MgGeN2 in R3m, +1% uniaxial strain parallel to [0001]
functional: r2SCAN
volume: 12 Å³/atom

CaO2 in C2/c
functional: LDA
volume: 12 Å³/atom

ordered Si0.4375Ge0.5625 in P3m1
functional: PBEsol
volume: 21 Å³/atom

MnPd2Pt in P4/mmm
functional: HSE06
volume: 15 Å³/atom

NiPSe in Pmn21
functional: r2SCAN
volume: 16 Å³/atom

Zr6Nb in R-3
functional: r2SCAN
volume: 22 Å³/atom

L21 MnCo2Al
functional: PBEsol
volume: 11 Å³/atom

chalcopyrite MgSiN2 in I-42d, biaxial ε∥ = +3%, (001) plane
functional: LDA
volume: 10 Å³/atom

ordered Sc0.4In0.6N in Imm2
functional: r2SCAN+SOC
volume: 15 Å³/atom

α-TiPt, biaxial ε∥ = +1%, (001) plane
functional: r2SCAN+SOC
volume: 16 Å³/atom
experiment: unstrained TiPt (Pm-3m): volume = 16.26 Å³/atom (diffraction)

Au2AsPSe8 in C2
functional: r2SCAN
volume: 28 Å³/atom

Li2AcBSe2S2 in Fmm2
functional: PBEsol
volume: 20 Å³/atom

SrRhGeSi2 in I4mm
functional: r2SCAN+SOC
volume: 19 Å³/atom

VPt2Al in Fm-3m
functional: PET-OMat-S (machine-learned potential)
volume: 15 Å³/atom

α-N in Pa-3, at 3 GPa
functional: HSE06+D3
volume: 16 Å³/atom

ordered CsTaTe0.5S0.5Se2 in P1
functional: r2SCAN0
volume: 32 Å³/atom

NaTlAg2Te2 in P-3m1
functional: WC
volume: 27 Å³/atom

GaAl3P2Bi2 in R3m
functional: PBEsol+D3
volume: 26 Å³/atom

ZrSe3 in P21/m, -2% uniaxial strain parallel to [010]
functional: HSE06+D3(BJ)
volume: 22 Å³/atom
experiment: unstrained ZrSe3 (P21/m): volume = 23.89 Å³/atom (diffraction)

BaHfP2O8 in P-3m1, biaxial ε∥ = -0.75%, (0001) plane
functional: r2SCAN
volume: 15 Å³/atom

InAl7N5As3 in Pm
functional: r2SCAN+D3(BJ)
volume: 15 Å³/atom

La2AgIn3 in Cm
functional: r2SCAN
volume: 27 Å³/atom

Ga5Al2P3Sb4 in R3m, at 1.5 GPa
functional: HSE06
volume: 25 Å³/atom

CdBe3S3Se in Pmm2, +3% uniaxial strain along [100]
functional: MACE-MPA-0 (machine-learned potential)
volume: 18 Å³/atom

LaYBi2 in R-3m
functional: HSE06
volume: 34 Å³/atom

LiSr2CuBi2 in P-6m2
functional: PBEsol
volume: 28 Å³/atom

HfSi5C6 in R3, biaxial ε∥ = +1.5%, (0001) plane
functional: CHGNet 0.3.0 (machine-learned potential)
volume: 11 Å³/atom

Cd4Zn3S6Se in R3m
functional: Stillinger-Weber (force field)
volume: 23 Å³/atom

RbNaTeCl6 in P312
functional: PET-MAD-S 1.6 (machine-learned potential)
volume: 34 Å³/atom

ordered HfTa0.5Nb0.5Ge in Immm
functional: HISS
volume: 18 Å³/atom

Sc2ZrZn in P4/mmm
functional: PBEsol
volume: 20 Å³/atom

Zr2PdPtCu2In2 in P-4m2
functional: r2SCAN
volume: 17 Å³/atom